Simulation summary

La2GaCoO6 [R-3], at the lattice parameters of La2InGaO6 / PBEsol / net magnetic moment μ: 0.36 μB/atom
FePt2Ni [P4/mmm], (001) biaxial strain, ε = +0.5% / PBEsol / net magnetic moment μ: 1.17 μB/atom
EuLaZn3In [P3m1] / PBEsol / net magnetic moment μ: 1.20 μB/atom
ZrIrCoAl [F-43m], (001) biaxial strain, ε = +2.4% / r2SCAN / net magnetic moment μ: 0.25 μB/atom
Cs2VMnF6 [Fm-3m] / HSE06 / net magnetic moment μ: 0.20 μB/atom
Rb2RuClBr5 [I4mm], at the lattice parameters of Cs2RuClBr5 / r2SCAN / net magnetic moment μ: 0.22 μB/atom
VMnIrNi [Pmmm], +1% uniaxial strain along [100] / r2SCAN+rVV10 (remark: doubtful) / net magnetic moment μ: 0.59 μB/atom
HfZr2VN4 [Pmmm], at the lattice parameters of HfZr2NbN4 / PBEsol / net magnetic moment μ: 0.15 μB/atom
Sc3VO4Br4 [Fmm2], external pressure of 6 GPa / vdW-DF / net magnetic moment μ: 0.17 μB/atom
ScTiAu2 [Pmma] / r2SCAN / net magnetic moment μ: 0.20 μB/atom
MnNi2Al [Fm-3m] / r2SCAN+SOC / net magnetic moment μ: 1.17 μB/atom
MnFeGa2 [Fm-3m] / PBEsol / net magnetic moment μ: 0.68 μB/atom
full-Heusler Co2MnGa / r2SCAN+SOC / net magnetic moment μ: 1.11 μB/atom [experiment: saturation moment per atom 1 μB (cubic Heusler)]
RuSeF [P3m1] / r2SCAN-L / net magnetic moment μ: 0.33 μB/atom
half-Heusler ErPtBi, (001) biaxial strain, ε = +1% / HSEsol / net magnetic moment μ: 1.00 μB/atom
half-Heusler DyPtBi / PBEsol / net magnetic moment μ: 1.61 μB/atom
FeRh2In [R-3m], (0001) biaxial strain, ε = -1% / PBEsol (remark: not the ground state) / net magnetic moment μ: 0.00 μB/atom
CrFe2Pd2 [Fmmm] / rMS-RPBEl (remark: doubtful) / net magnetic moment μ: 0.58 μB/atom
Heusler TaCo2Al / WC / net magnetic moment μ: 0.49 μB/atom [experiment: saturation moment per atom 0.375 μB]
Sr2RuInO6 [Fm-3m] / PBEsol (remark: not the ground state) / net magnetic moment μ: 0.30 μB/atom
Ru3Cu2Ag [P3m1] / HSE06 / net magnetic moment μ: 0.41 μB/atom
FeCuC5N6O [I4mm], (001) biaxial strain, ε = +2.4% / WC / net magnetic moment μ: 0.07 μB/atom
Fe2CoSi [C2/m] / HSE06 / net magnetic moment μ: 1.96 μB/atom [experiment: Fe2CoSi (F-43m): saturation moment per atom 1.22 μB (polycrystal, 5 K, SQUID magnetometry at 5 T)]
PtNi4 [I4/m], ε_[110] = -4.5%, uniaxial / N12 / net magnetic moment μ: 0.53 μB/atom